GeSi4C (P3m1)
functional: PET-OMat-S (machine-learned potential)
bulk modulus: 93 GPa

AgCuLiTeS3I (P1)
functional: SevenNet-0 (machine-learned potential)
bulk modulus: 27 GPa

AgAu (P4/mmm)
functional: GGA-PBEsol
bulk modulus: 147 GPa

AsPI6 (R3)
functional: PET-OMAD-S+D3(BJ) (machine-learned potential)
bulk modulus: 22 GPa

SnPbLa6 (P4/mmm)
functional: GGA-PBE
bulk modulus: 41 GPa

spinel zinc orthostannate (Fd-3m)
functional: MACE-MPA-0 (machine-learned potential)
bulk modulus: 153 GPa
experimental value: bulk modulus = 150 GPa (inverse cubic spinel, 300 K, high-pressure synchrotron powder XRD)

Si2SnGe (Pmm2)
functional: GFN1-xTB (tight binding)
bulk modulus: 77 GPa

Mg3CdO4 (P-43m)
functional: MACE-MPA-0+D3(BJ) (machine-learned potential)
bulk modulus: 107 GPa

Cd2Mg2TeSe3 (C2)
functional: PET-OMat-S (machine-learned potential)
bulk modulus: 42 GPa

L12 PtAu3 (Pm-3m)
functional: GGA-PBE
bulk modulus: 162 GPa

gallium arsenide (GaAs)
functional: PBEsol+D3
bulk modulus: 74 GPa
experimental value: bulk modulus = 78.9 GPa (zincblende, low-temperature limit)

Pb2Sn2SiGe5 (C2)
functional: MACE-MPA-0 (machine-learned potential)
bulk modulus: 40 GPa

In2Sc2YN5 (Imm2)
functional: MACE-MPA-0 (machine-learned potential)
bulk modulus: 162 GPa

AlGa4As5 (Imm2)
functional: MACE-MPA-0 (machine-learned potential)
bulk modulus: 68 GPa

ScSiGeNbO8 (I-4m2)
functional: MACE-MPA-0+D3(BJ) (machine-learned potential)
bulk modulus: 206 GPa

NbTiN2 (P-6m2)
functional: GGA-PBE
bulk modulus: 274 GPa

CrPtSb2 (P-3m1)
functional: MACE-MPA-0 (machine-learned potential)
bulk modulus: 87 GPa

Ti3MoN2 (Imm2)
functional: PET-MAD-S 1.6 (machine-learned potential)
bulk modulus: 205 GPa

SnHfS4 (P2_1)
functional: PET-OMAD-S (machine-learned potential)
bulk modulus: 79 GPa

ZnTh2 (I4/mcm)
functional: GGA-PBEsol
bulk modulus: 76 GPa

AlGaSb2 (Cm)
functional: PET-MAD-S 1.6 (machine-learned potential)
bulk modulus: 50 GPa

In2GaN3 (Cmc21)
functional: PET-OMat-S (machine-learned potential)
bulk modulus: 130 GPa

rock-salt tin telluride
functional: GGA-PBEsol
bulk modulus: 48 GPa
experimental value: bulk modulus = 42 GPa (rock-salt)

sodium tetraselenophosphate (Na3PSe4) (P-42_1c)
functional: GGA-PBEsol
bulk modulus: 23 GPa

YLu3O3S3 (Pm)
functional: MACE-MPA-0 (machine-learned potential)
bulk modulus: 63 GPa

CsNaF2 (R-3m)
functional: GGA-PBE
bulk modulus: 28 GPa

Al2GaScO6 (R3)
functional: SevenNet-0 (machine-learned potential)
bulk modulus: 167 GPa

Co4ZrCaSi4 (C2/m)
functional: MACE-MPA-0 (machine-learned potential)
bulk modulus: 152 GPa

La2Au6SnSiAl2 (C2/m)
functional: PET-OMAD-S (machine-learned potential)
bulk modulus: 103 GPa

InAlK2Te4 (I-42m)
functional: GGA-PBEsol
bulk modulus: 20 GPa

TiHfC (Cmmm)
functional: GGA-PBE
bulk modulus: 180 GPa

Lu4SO5 (C2)
functional: GGA-PBEsol
bulk modulus: 115 GPa